Computed values

crystal, space group, system, functional, remark, result, measured
post-perovskite CaPtO₃, -, -, LDA, -, isotropic shear modulus 81.3 GPa; isotropic Young's modulus 213 GPa; isotropic Poisson's ratio 0.307; elastic constant C11 393 GPa; elastic constant C12 113 GPa; elastic constant C13 82.4 GPa, -
Sr3Cu2Sc2O5S2, I4/mmm, on the r2SCAN structure, PBEsol with its own U and V, -, calculated band gap 1.66 eV, "optical gap = 3.1 eV (polycrystal, direct, bulk sample)"
indium monoiodide, Cmcm, -, "r²SCAN+rVV10, corrected for spin-orbit coupling", -, calculated least direct gap 1.33 eV, -
Ni2Mo3O8, P63mc, -, HSE06+D3, D3 may have made this false, calculated band gap 2.84 eV, "band gap = 1.7 eV (polar hexagonal A2Mo3O8 (kamiokite type), single crystal, optical transmittance)"
C15 TmPt₂, -, -, vdW-DF2, -, volume 20.3 Å³ per atom, volume = 17.97 Å³/atom (diffraction)
spinel tricobalt tetraoxide, -, -, vdW-DF-cx, -, spin moment of Co 2.07 μB, "ordered moment = 3.4 μB (spinel, for Co, neutron diffraction)"
zinc-blende cuprous bromide, -, -, r²SCAN+rVV10, -, TO phonon at Γ 141 cm⁻¹, "zone-centre TO phonon = 121 cm⁻¹ (zinc blende, 190 K, Raman)"
Pb5Ge3O11, P3, -, MS2, -, elastic constant C33 83.3 GPa; elastic constant C44 18.7 GPa; elastic constant C66 19.7 GPa, "C33 = 93 GPa (298 K, ultrasonic pulse superposition), C44 = 22.3 GPa (298 K, ultrasonic), C66 = 21.1 GPa (298 K, ultrasonic)"
chalcopyrite AGS, -, -, LDA, -, volume 20.3 Å³ per atom, volume = 21.15 Å³/atom (diffraction)
niobium tin carbide MAX phase, P6₃/mmc, -, optB88-vdW, -, formation energy -0.45 eV per atom, -
pyrite-type MnTe2, Pa-3, -, r²SCAN0, -, lattice constant a 7.015 Å, "a = 6.95 Å (C2 (pyrite type), diffraction)"
chalcopyrite AgFeSe₂, -, -, HSE06, -, formation energy -0.41 eV per atom, -
melilite-type Ca₂ZnSi₂O₇, -, -, HSEsol, -, lattice constant a 7.763 Å; lattice constant c 4.958 Å, "a = 7.828, c = 5.014 Å (hardystonite, single crystal, X-ray diffraction)"
CdCl2-type nickel dichloride, -, -, PBE+D3, D3 may have made this false, calculated least direct gap 1.38 eV, "band gap = 4.7 eV (single crystal, 100 K, photoconductivity)"
orthorhombic molybdenum hemicarbide, -, -, revPBE+D3, -, volume 12.1 Å³ per atom, -
CsErZnSe₃, Cmcm, -, AM05, -, lattice constant a 4.096 Å; lattice constant b 16.100 Å; lattice constant c 10.776 Å, "a = 4.117, b = 15.816, c = 10.857 Å (153 K, diffraction, on the paper's own axes)"
A-type Pr2O3, P-3m1, -, PBEsol, 4f levels left out, calculated band gap 3.70 eV, "band gap = 3.9 eV (single crystal, optical absorption edge)"
Cs₃Bi₂I₆Cl₃, P-3m1, -, optB88-vdW, -, formation energy -1.24 eV per atom, -
BaTm₂ZnO₅, Pnma, -, revPBE+D3, -, static dielectric constant 19.9, static permittivity = 16.1 (at 9.9 GHz)
alpha-zirconium tungstate, -, -, revPBE+D3, D3 may have made this false, volume 18.0 Å³ per atom, volume = 17.44 Å³/atom (diffraction)
cobalt thiophosphate, C2/m, -, r2SCAN, -, longitudinal speed of sound 4.04 km/s; transverse speed of sound 2.38 km/s; Debye temperature 220 K, -
wolframite-type magnesium tungsten oxide, P2/c, -, "PBEsol, harmonic, on the crystal relaxed again in that", -, highest phonon at Γ with LO-TO splitting 904 cm⁻¹, -
"antimony(III,V) oxide", Pna2₁, -, vdW-DF2, -, volume 14.4 Å³ per atom, volume = 12.83 Å³/atom (diffraction)
sodium bromate, P2₁3, -, rev-vdW-DF2, -, volume 15.0 Å³ per atom, volume = 15.09 Å³/atom (diffraction)
A15 Nb₃Pb, -, -, vdW-DF2, -, lattice constant a 5.497 Å, a = 5.333 Å (diffraction)
monoclinic TaNi₃, -, -, LDA, -, magnetic moment 0.00 μB per atom, -
ZnMn2O4, I41/amd, -, SCAN, without LO-TO splitting, highest zone-center phonon 675 cm⁻¹, "highest zone-centre phonon = 679 cm⁻¹ (tetragonal spinel, ceramic, 300 K, micro-Raman scattering)"
rock-salt europium monosulfide, -, -, r²SCAN+D4, -, elastic constant C33 147 GPa; elastic constant C44 30.1 GPa; elastic constant C66 30.1 GPa, C44 = 27 GPa (ultrasonic velocity)
α-caesium chloride, Pm-3m, -, r2SCAN, -, highest phonon at Γ with LO-TO splitting 157 cm⁻¹; LO phonon at Γ 157 cm⁻¹, "zone-centre LO phonon = 165 cm⁻¹ (CsCl type, infrared reflectivity oscillator fit)"
rutile manganese difluoride, P4₂/mnm, -, B3LYP, -, static dielectric constant 7.7, -
yttrium aluminum garnet (Y₃Al₅O₁₂), -, -, r²SCAN0, -, calculated least direct gap 7.39 eV, "band gap = 6.5 eV (garnet, 298 K)"
orthorhombic platinum monosilicide, Pnma, -, PBE+D3, -, lattice constant a 5.582 Å; lattice constant b 3.591 Å; lattice constant c 5.932 Å, "a = 5.61, b = 3.6, c = 5.95 Å (powder, X-ray diffraction, on the paper's own axes)"